Computed values

According to PW91, InIr (Pm-3m) has a volume of 17 Å³ per atom.

At the MACE-MPA-0 (machine-learned potential) level, Ca2ZrTiO6 (P4/mmm) shows a volume of 13 Å³ per atom.

According to GFN1-xTB (tight binding), Ga7BP8 (Pm) has a volume of 21 Å³ per atom.

At the GFN1-xTB (tight binding) level, B2NP (P-6m2) shows a volume of 13 Å³ per atom.

According to DFT-PBEsol, Sr2NbRuO6 (C2/m) has a volume of 12 Å³ per atom.

In the lab, unstrained NiAl (Pm-3m) shows a volume of 11.96 Å³/atom (diffraction). At the PET-MAD-S 1.6 (machine-learned potential) level, B2 NiAl (under biaxial strain of -1.5% in the (111) plane) shows a volume of 11 Å³ per atom.

According to DFT (LDA), Ni3Cu3Ge2 (R3m) (at 3 GPa) has a volume of 11 Å³ per atom.

According to DFT-PBE, TaRu2 (Fd-3m) has a volume of 16 Å³ per atom.